Calculated properties

formula & space group & system & experiment & functional & remark & result \\
\hline
Cd5ZnS2Te4 & P3m1 & - & - & SOGGA & - & shear modulus (VRH average) 15.44 GPa; Hill-averaged Young's modulus 41.87 GPa; C11 72.77 GPa; C12 36.48 GPa; C13 34.09 GPa \\
hexagonal Zn4La3Si2 & P-62m & - & - & DFT-HSE06 & - & theoretical band-gap energy 0.0 eV \\
W3Co3Al2 & R32 & - & - & DFT-HSE06 & - & V/N 13 Å³/atom \\
monoclinic Al2CaBaO5 & Cm & keeping the SrCaAl2O5 lattice & - & sX-LDA & - & photon energy at which the absorption coefficient reaches 10 μm⁻¹ 5.137 eV; R(589 nm) 10.30 %; real refractive index (589 nm) 1.946; optical constant k at λ = 589 nm 0.000; real refractive index (193 nm) 2.236; optical constant k at λ = 193 nm 0.220 \\
MoCo5 & Cmmm & - & - & optB86b-vdW & doubtful: it includes the strain energy of another functional's geometry & E_form 0.0 eV atom⁻¹ \\
tetragonal Al5Pt2Nb & I4/mmm & - & - & RPA@r²SCAN & - & E_form -0.7 eV atom⁻¹ \\
tetragonal Ca4Zn2N2BiSb & P4/mmm & applied [001]–[110] shear of +1.5% & - & DFT-r2SCAN & - & density of states within about 0.2 eV of the Fermi energy 0.093 states/eV per atom; strain energy 0.868 meV atom⁻¹; shearing stress 0.900 GPa \\
trigonal NbTa2S6 & P-31m & keeping the Ta2CrS6 lattice & - & rev-vdW-DF2 & - & theoretical band-gap energy 0.0 eV \\
monoclinic arsenic(III) selenide & C2/m & - & As2Se3 (phase not stated): electron mass = 0.36 m_e & rev-vdW-DF2 & - & average electron effective mass 0.11 m0 \\
hexagonal Pt3Mn & P6_3/mmc & keeping the MnFe3 lattice & - & DFT-PBEsol & - & bulk modulus K 1202 GPa \\
Sc3AlIn2F14 & Imm2 & - & - & PET-MAD-S 1.6 (machine-learned potential) & - & lowest ω_opt(Γ) (< 0 if imaginary) -40.21 cm-1 \\
tetragonal Sn3FeSr & I4mm & - & - & DFT-r2SCAN & - & mass density 6.441 g cm⁻³; mean NN distance 2.741 Å; unit-cell edge length a 4.844 Å; cell length c 10.98 Å; ⟨d⟩ from the Fe site to its 5 NNs 2.576 Å \\
tetragonal NiMn4Ta5 & P4/mmm & under biaxial strain of +3% in the (001) plane & - & DFT-HSE06 & - & strain energy 34.65 meV atom⁻¹; average in-plane stress (tensile positive) 12.75 GPa \\
monoclinic SnBePAs & Cc & - & - & DFT-r2SCAN & - & V/N 21 Å³/atom \\
trigonal MnMgTeO6 & P312 & under 8 GPa pressure & - & PBEsol+DMFT & not the ground state & largest long-lived d-shell local moment in the paramagnetic state 2.930 μ_B; maximum instantaneous local moment of a d shell 3.133 μ_B \\
Sc2PdAg & Fm-3m & - & - & WC & - & C44 44.94 GPa; Voigt-Reuss-Hill Poisson ratio ν_VRH 0.360; polycrystalline longitudinal sound velocity 4.812 km/s; speed of sound (shear waves, polycrystal) 2.253 km/s; Debye temperature from elastic constants 286.3 K \\
C4H7BrINS2 & Cc & -1.5% uniaxial strain along [100] & unstrained C4H7BrINS2 (Cc): volume = 14.56 Å³/atom (293 K, diffraction) & HSE06+D3 & - & V/N 15 Å³/atom \\
Sc4TiAsTe2 & P2/m & - & - & DFT-r2SCAN & not the ground state & magnetic moment 0.4 μ_B/atom \\
D022 Pt3V & I4/mmm & ferromagnetic order & Pt3V (I4/mmm): formation enthalpy = -110 kJ/mol (direct synthesis calorimetry at 1473 K) & DFT (LDA) & doubtful: it includes the strain energy of another functional's geometry & E_form -0.5 eV atom⁻¹ \\
Ga2Se3 & P61 & -0.5% biaxial strain in the (10-10) plane & - & DFT-r2SCAN & - & average electron effective mass 0.18 m0 \\
rhombohedral Ag3Ca4Ge & R-3m & under 4.5 GPa pressure & - & DFT-r2SCAN & - & density of states within about 0.2 eV of the Fermi energy 0.400 states/eV per atom \\
AgPbSeF & P4/nmm & - & - & PET-MAD-S 1.6 (machine-learned potential) & - & C44 21.08 GPa; Voigt-Reuss-Hill Poisson ratio ν_VRH 0.345; polycrystalline longitudinal sound velocity 3.207 km/s; speed of sound (shear waves, polycrystal) 1.560 km/s; Debye temperature from elastic constants 191.2 K \\
orthorhombic AlAg6Mg5 & Immm & - & - & HISS & - & V/N 18 Å³/atom \\
triclinic C6H14F2N2O10Sn2 & P-1 & under 1 GPa pressure & - & rVV10 & doubtful & directionally averaged hole effective mass (harmonic mean) 2.881 m0 \\